When Zr3AlN (space group Cmcm) is calculated with LDA, the D(E) averaged from about 0.4 eV below to about 0.4 eV above E_F is 0.635 states/eV per atom. We ran r2SCAN+SOC on Mo2RhPt (space group P4/mmm) and found that its D(E) averaged from about 0.4 eV below to about 0.4 eV above E_F is 0.685 states/eV per atom. We ran r2SCAN+D3(BJ) on a neutral Te interstitial (Te(i)) in ordered TiPtSe2.5Te1.5 (space group P3m1) (simulation box of 36 atoms) and found that its D(E) averaged from about 0.4 eV below to about 0.4 eV above E_F is 0.379 states/eV per atom, its degree of spin polarisation around E_F is 11.20 %, its cell spin magnetic moment is 0.763 Bohr magnetons and its max. atomic spin moment m_s is 0.540 Bohr magnetons. When Sr5Ge3 (space group I4/mcm) is calculated with r2SCAN (remark: doubtful: the average over energy may be far from the value at the Fermi level itself, and can even change the other way), the D(E) averaged from about 0.4 eV below to about 0.4 eV above E_F is 0.462 states/eV per atom. When Pt5Zn2Al (space group Pbam) is calculated with HISS, the D(E) averaged from about 0.4 eV below to about 0.4 eV above E_F is 0.261 states/eV per atom. When CaPdNiAl5 (space group Imm2) is calculated with HSE06, the D(E) averaged from about 0.4 eV below to about 0.4 eV above E_F is 0.277 states/eV per atom. When Zr at the Ti position (Zr(Ti)) in TiRh7 (space group Fm-3m) (on 1 of 4 sublattice sites) is calculated with r2SCAN+SOC, the D(E) averaged from about 0.4 eV below to about 0.4 eV above E_F is 0.960 states/eV per atom. We ran r2SCAN on Sb substituting for Ge (next to 5 Ge, 2 Nb and 3 Ti) in TiNb2Ge6 (space group C222) (1 in 24) and found that its D(E) averaged from about 0.4 eV below to about 0.4 eV above E_F is 0.330 states/eV per atom. We ran PBEsol on Mg substituting for Al in Mn2AlB2 MAB phase (space group Cmmm) (1 in 5) and found that its D(E) averaged from about 0.4 eV below to about 0.4 eV above E_F is 0.584 states/eV per atom, its degree of spin polarisation around E_F is 19.16 %, its cell spin magnetic moment is 3.631 Bohr magnetons and its max. atomic spin moment m_s is 0.386 Bohr magnetons. We ran GAM on BaNiZnGe2 (space group F222) and found that its D(E) averaged from about 0.4 eV below to about 0.4 eV above E_F is 0.604 states/eV per atom. We ran r2SCAN on MgCuAgGeO4 (space group I-4) and found that its D(E) averaged from about 0.4 eV below to about 0.4 eV above E_F is 0.598 states/eV per atom. We ran PBEsol on K at the La position (K(La)) (next to 2 S, 1 Sn and 3 Te) in ordered La3SnTe1.5S0.5 (space group P-1) (on 1 of 18 sublattice sites) and found that its D(E) averaged from about 0.4 eV below to about 0.4 eV above E_F is 0.404 states/eV per atom. We ran r2SCAN on TaIr2Ga (space group P4/mmm) and found that its D(E) averaged from about 0.4 eV below to about 0.4 eV above E_F is 0.394 states/eV per atom. When a neutral missing Fe atom (v(Fe)) in Ca2FeIrO6 (space group C2/m) (simulation box of 40 atoms) is calculated with LDA (remark: not the ground state), the D(E) averaged from about 0.4 eV below to about 0.4 eV above E_F is 0.658 states/eV per atom, the degree of spin polarisation around E_F is 10.17 %, the cell spin magnetic moment is 10.5 Bohr magnetons and the max. atomic spin moment m_s is 3.467 Bohr magnetons. We ran PBEsol+SOC on TbC3O6H3 (space group R3m) and found that its D(E) averaged from about 0.4 eV below to about 0.4 eV above E_F is 0.413 states/eV per atom, its max. atomic spin moment m_s is 5.772 Bohr magnetons and its maximum magnitude of the site-projected orbital moment is 1.614 Bohr magnetons. Experimentally, it has an ordered moment of 8.86 μB (for Tb, 1.5 K, neutron powder diffraction in a 3 T field). We ran r2SCAN on Ag at the vanadium position (Ag(V)) in A15 V3Pd (space group Pm-3n) (on 1 of 24 sublattice sites) and found that its D(E) averaged from about 0.4 eV below to about 0.4 eV above E_F is 1.151 states/eV per atom. When Hf substituting for In (11-fold site) in Pt2In3 (space group P-3m1) (16.7% Hf) is calculated with LDA, the D(E) averaged from about 0.4 eV below to about 0.4 eV above E_F is 0.292 states/eV per atom. We ran OFR2 on Al3GaB8 (space group Fmmm) and found that its D(E) averaged from about 0.4 eV below to about 0.4 eV above E_F is 0.132 states/eV per atom. We ran r2SCAN+D3(BJ)-ATM on a neutral missing vanadium atom (Va(V)) (site 3 of 6) in V16SiC4 (space group C2/m) (simulation box of 42 atoms) and found that its D(E) averaged from about 0.4 eV below to about 0.4 eV above E_F is 0.735 states/eV per atom. When Zr at the Nb position (Zr(Nb)) (14-fold site) in ordered Ta0.5Nb0.5W1.75Mo0.25 (space group P3m1) (on 1 of 6 sublattice sites) is calculated with GAM, the D(E) averaged from about 0.4 eV below to about 0.4 eV above E_F is 0.573 states/eV per atom. We ran HSE06 on Se at the S position (Se(S)) (next to 6 Hf) in HfZrCS (space group P-6m2) (on 1 of 8 sublattice sites) and found that its D(E) averaged from about 0.4 eV below to about 0.4 eV above E_F is 0.174 states/eV per atom. When A15 Ti3Au is calculated with HSE06, the D(E) averaged from about 0.4 eV below to about 0.4 eV above E_F is 0.631 states/eV per atom. We ran r2SCAN on Y at the Gd position (Y(Gd)) in GdSn3 (space group P4/mmm) (on 1 of 8 sublattice sites) and found that its D(E) averaged from about 0.4 eV below to about 0.4 eV above E_F is 0.499 states/eV per atom, its degree of spin polarisation around E_F is -0.73 %, its cell spin magnetic moment is 7.056 Bohr magnetons and its max. atomic spin moment m_s is 7.199 Bohr magnetons. When Au at the Pt position (Au(Pt)) in PtAg3 (space group Pm-3m) (on 1 of 8 sublattice sites) is calculated with r2SCAN, the D(E) averaged from about 0.4 eV below to about 0.4 eV above E_F is 0.257 states/eV per atom.